DFT results

With r²SCAN+rVV10, we obtain for CdPb3S3Se (Pmmm) a theoretical smallest direct gap of 0.459 eV.

Calculations on GeO5Y2 (Cmc21) (+2% biaxial strain in the (001) plane) with SCAN0 yield a theoretical smallest direct gap of 4.836 eV.

With HSE06 hybrid DFT, we obtain for BeCdHgTe3 (P3m1) a theoretical smallest direct gap of 1.340 eV.

Calculations on ordered PbSe0.25Te0.75 (Cmmm) with HISS yield a theoretical smallest direct gap of 0.832 eV.

Calculations on the niobium tungsten oxide Nb2WO8 (Cm) with LAK yield a theoretical smallest direct gap of 2.879 eV.

Calculations on the beryllium cadmium zinc selenide Be3CdZn3Se7 (R3m) with HISS yield a theoretical smallest direct gap of 2.701 eV.

With r2SCAN meta-GGA, we obtain for KLaRbSbSe4 (P2/m) a theoretical smallest direct gap of 1.716 eV.

With N12, we obtain for wurtzite-kesterite Ag2S4SnZn a theoretical smallest direct gap of 1.001 eV.

With DD-RSH-CAM, we obtain for Cd2HgSe3 (P-4m2) a theoretical smallest direct gap of 1.105 eV.

Calculations on CdLiNaO4Ti (I-4) (+3% biaxial strain in the (001) plane) with HSE06 hybrid DFT yield a theoretical smallest direct gap of 5.321 eV.

Calculations on Cd2MgS2Se (Imm2) with HSE06 hybrid DFT yield a theoretical smallest direct gap of 2.591 eV.

With HSE06 hybrid DFT, we obtain for alpha-PbO2-type O2Ti (+3.6% shear strain between [001] and [100]) a theoretical smallest direct gap of 4.244 eV. Measurements on unstrained O2Ti (anatase, I41/amd) find a smallest direct gap of 3.5 eV.

Calculations on KLi2As (R-3m) with DFT (PBEsol) yield a theoretical smallest direct gap of 0.434 eV.

With HISS, we obtain for AlBGa2P4 (R3m) a theoretical smallest direct gap of 2.056 eV.

With Hartree-Fock, we obtain for the lithium tantalum ruthenium germanide LiTaRuGe (F-43m) (on the lattice of LiTaRuSi) a theoretical smallest direct gap of 7.273 eV.

With DD-r²SCANH, we obtain for ZnSiO3 (Amm2) a theoretical smallest direct gap of 7.090 eV.

Calculations on MoSe2Te2W (P-6m2) with rVV10+SOC yield a theoretical smallest direct gap of 0.542 eV.

Calculations on Si2Sb2TeSe5 (P1) (at 3 GPa) with rev-vdW-DF2 yield a theoretical smallest direct gap of 0.357 eV.

With HSE06 hybrid DFT, we obtain for Al2As5Ga4Sb (P3m1) a theoretical smallest direct gap of 0.722 eV.

With GW (G0W0 from r²SCAN), we obtain for S5SeSn3 (R3) (-2.25% uniaxial strain along [11-20]) a theoretical smallest direct gap of 2.350 eV.

With PBE0, we obtain for the cesium calcium phosphide CsCaP (P4/nmm) (at 2 GPa) a theoretical smallest direct gap of 3.753 eV.

Calculations on wurtzite CdTe (P63mc) (+1.5% shear strain between [11-20] and [1-100]) with HSE06 hybrid DFT yield a theoretical smallest direct gap of 1.511 eV, an energy relative to the unstrained cell of 0.346 meV/atom and a shear stress of 0.208 GPa. Experiment gives CdTe (P63mc) a band gap of 1.47 eV (film, UV-Vis absorption).

With DD-RSH-CAM, we obtain for the yttrium tungsten nitride YWN3 (Ama2) a theoretical smallest direct gap of 3.080 eV.

Calculations on LiSScSe (R3m) with optB88-vdW yield a theoretical smallest direct gap of 2.003 eV.

Calculations on S2SeZn3 (P31m) with DFT (PBEsol) yield a theoretical smallest direct gap of 1.740 eV.

With r²SCAN+D3(BJ), we obtain for the lithium yttrium chloride LiYCl4 (C2/m) (+1% uniaxial strain along [010]) a theoretical smallest direct gap of 4.338 eV.

Calculations on Sc2InGaN4 (Amm2) (-3.6% uniaxial strain along [100], other dimensions held) with PBE0 yield a theoretical smallest direct gap of 3.783 eV.

Calculations on SnCd4SeTe4 (R3m) with r²SCAN50 yield a theoretical smallest direct gap of 3.085 eV.

Calculations on HfS5SeSn2 (Cm) with r²SCANh yield a theoretical smallest direct gap of 1.747 eV.

With r2SCAN meta-GGA, we obtain for the yttrium scandium indium nitride YSc2InN4 (Cmmm) (-0.5% biaxial strain in the (001) plane) a theoretical smallest direct gap of 1.130 eV.

Calculations on the magnesium cadmium zinc selenide MgCdZn3Se5 (Imm2) with HSE06 hybrid DFT yield a theoretical smallest direct gap of 2.274 eV.

Calculations on NaLaHfO4 (P4/nmm) with HSE06 hybrid DFT yield a theoretical smallest direct gap of 5.012 eV.